Computed values

MgZnCl4 (space group No. 14); r2SCAN meta-GGA; net moment 0.0 μB/atom
NbVTc2 (space group No. 225); phonons alone in PBEsol, at 300 K, with spin-orbit coupling; phonon-limited resistivity at 300 K, with spin-orbit coupling 9.49 μΩ cm; mean free path of electrons at 300 K, with spin-orbit coupling 20.8 nm
Dy2FeB6 (space group No. 51); r2SCAN meta-GGA (remark: 4f moments left out); net moment 0.0 μB/atom
KCuRh2O4 (space group No. 164); r2SCAN+U; volume 12 Å³/atom
Ti6Ge2N9 (space group R-3m); r2SCAN meta-GGA; density 5.30 g/cm³; cohesive energy 6.04 eV/atom; states at Fermi level 0.271 per eV per atom
Gd2Si2O7 (space group Fd-3m); r2SCAN meta-GGA; bulk modulus 237 GPa
Li2AuSn (space group No. 216), (110) slab; r2SCAN meta-GGA; surface energy 0.8 J/m2
β-As2Te3 (space group No. 166), non-spin-polarized; rev-vdW-DF2; density 6.26 g/cm³; vs experiment: As2Te3 (monoclinic, C2/m): density = 6.25 g/cm³
TmTa5B12 (space group Pmmm); linear response in r2SCAN; electron-phonon coupling λ 0.73
ZrHgCd2 (space group No. 123); anisotropic Eliashberg theory in r2SCAN; superconducting temperature by anisotropic Eliashberg theory in r2SCAN 0.5 K
Cs2RbTlCu4Ge4Se12 (space group No. 103); HSE06 hybrid DFT; net moment 0.0 μB/atom
KBaBiUO7 (space group P21/m); AMSET without the carriers' screening of phonons (r2SCAN's bands fitted to HSE06's, with spin-orbit coupling); mobility of electrons at 900 K by AMSET 1 cm²/(V s); peak power factor with electrons at 900 K by AMSET 0.7 μW/(cm K²); Seebeck coefficient with 10¹⁹ electrons per cm³ at 900 K by AMSET -425 μV/K; peak figure of merit with electrons at 900 K for an assumed lattice 0.06; mobility of electrons at 900 K by AMSET along the second-best axis 1 cm²/(V s); rate at which polar phonons scatter electrons in the pure crystal at 900 K 1136.0 per ps
TlGaO2 (space group R32); DD-RSH-CAM with spin-orbit coupling; theoretical band gap 3.4 eV
Na3BiSe3 (space group No. 198); r2SCAN meta-GGA; shear modulus 12 GPa; Young's modulus 31 GPa
BeGaBO4 (space group No. 82), (100) slab; r2SCAN meta-GGA; ionization energy 7.8 eV
Tl2InGaTe4 (space group No. 121), temperature: 600, bands: hse06, carriers: electrons, doping: 19; derived from AMSET without the carriers' screening of phonons (r2SCAN's bands fitted to HSE06's, with spin-orbit coupling), and from the phonons' Boltzmann equation (r2SCAN+rVV10); peak figure of merit with electrons at 600 K for the lattice scaled from 300 K 1.82
AcAs (space group No. 225); r2SCANh; volume 33 Å³/atom
alpha-Si3N4, temperature: 300; Boltzmann equation in the hybrid HSE06; mean lattice thermal conductivity at 300 K by the Boltzmann equation in HSE06 145.37 W/(m K); lattice thermal conductivity in its worst direction at 300 K by the Boltzmann equation in HSE06 129.93 W/(m K); ratio of the best direction's lattice thermal conductivity to the worst's at 300 K by the Boltzmann equation in HSE06 1.36; mean width of the phonons, as a share of their frequency, at 300 K by the Boltzmann equation in HSE06 0.18 %; share of the lattice thermal conductivity that is tunnelling between modes at 300 K by the Boltzmann equation in HSE06 0.36 %; vs experiment: thermal conductivity = 59 W/(m K) (300 K)
CaYAs2 (space group No. 166); r2SCAN meta-GGA; shear modulus 23 GPa; Young's modulus 61 GPa
Ga3O3N (space group No. 176); HSE06 hybrid DFT; theoretical band gap 1.5 eV
Mg4InAsSe4 (space group R3m), bands: hse06, direction: fastest, kelvin: 300, field: 100, length: 50; ensemble Monte Carlo (on r2SCAN's valleys corrected by HSE06); maximum drift velocity of electrons 2.03 10⁷ cm/s; field at which electrons reach 90% of their maximum velocity 34 kV/cm; mean velocity of electrons over their first 50 nm at 100 kV/cm 3.04 10⁷ cm/s; electron mobility along the field by Monte Carlo 860 cm²/(V s)
chalcopyrite BeGeP2, temperature: 300; r2SCAN meta-GGA; lattice thermal conductivity in its best direction at 300 K by the Boltzmann equation in r2SCAN 69.74 W/(m K); mean lattice thermal conductivity with one isotope of each element at 300 K by the Boltzmann equation in r2SCAN 80.65 W/(m K); share of the heat-carrying phonons' scattering that is by four-phonon collisions at 300 K by the Boltzmann equation in r2SCAN 5.5 %; free path beyond which half of the heat is carried at 300 K by the Boltzmann equation in r2SCAN 517.1 nm; lattice thermal conductivity along a at 300 K by the Boltzmann equation in r2SCAN 66.39 W/(m K); lattice thermal conductivity along b at 300 K by the Boltzmann equation in r2SCAN 66.39 W/(m K)
K2GeH2 (space group No. 2), (010) slab; r2SCAN meta-GGA; work function 2.4 eV
Zr6Ti2Re (space group No. 12), (11-3) slab; r2SCAN meta-GGA; surface energy 1.8 J/m2
Cs2SrSiS4 (space group No. 14), temperature: 300; Boltzmann equation in the hybrid HSE06; mean lattice thermal conductivity at 300 K by the Boltzmann equation in HSE06 0.38 W/(m K); lattice thermal conductivity in its worst direction at 300 K by the Boltzmann equation in HSE06 0.32 W/(m K); ratio of the best direction's lattice thermal conductivity to the worst's at 300 K by the Boltzmann equation in HSE06 1.39; mean width of the phonons, as a share of their frequency, at 300 K by the Boltzmann equation in HSE06 4.55 %; share of the lattice thermal conductivity that is tunnelling between modes at 300 K by the Boltzmann equation in HSE06 38.26 %
Li2Cd3Cl8 (space group C2/m); r2SCAN meta-GGA; lattice thermal conductivity in its best direction at 300 K by the Boltzmann equation in r2SCAN 1.78 W/(m K)
Ir4Si3As (space group Pm); r2SCAN, from the Fermi surface; mean plasma frequency 3.82 eV
YAgTe2 (space group No. 156); HSE06 hybrid DFT; net moment 0.0 μB/atom
Ac2O2Te5 (space group Cmcm); r2SCAN, from the optical spectrum; plasma energy of the free electrons 6.88 eV
In2O3 (space group No. 68), temperature: 300; Boltzmann equation in PET-MAD, on a structure that the potential relaxed and DFT didn't; share of the lattice thermal conductivity that is tunnelling between modes at 300 K by the Boltzmann equation in a learned potential 17.88 %; share of the heat-carrying phonons' scattering that is by four-phonon collisions at 300 K by the Boltzmann equation in a learned potential 6.9 %; free path beyond which half of the heat is carried at 300 K by the Boltzmann equation in a learned potential 79.1 nm; lattice thermal conductivity along a at 300 K by the Boltzmann equation in a learned potential 4.43 W/(m K); lattice thermal conductivity along b at 300 K by the Boltzmann equation in a learned potential 4.62 W/(m K); lattice thermal conductivity along c at 300 K by the Boltzmann equation in a learned potential 5.07 W/(m K); vs experiment: In2O3 (cubic, Ia-3): thermal conductivity = 13.09 W/(m K) (single crystal, 298 K)
AgAl2SbTe2 (space group I-4m2), carriers: holes; a thermal average over PBEsol's bands (fitted to HSE06's, with spin-orbit coupling); holes' conductivity mass on HSE06's bands 0.445 mₑ
Cs2Ni2O3 (space group No. 12); r2SCAN meta-GGA (remark: the magnetic order is undecided); net moment 0.0 μB/atom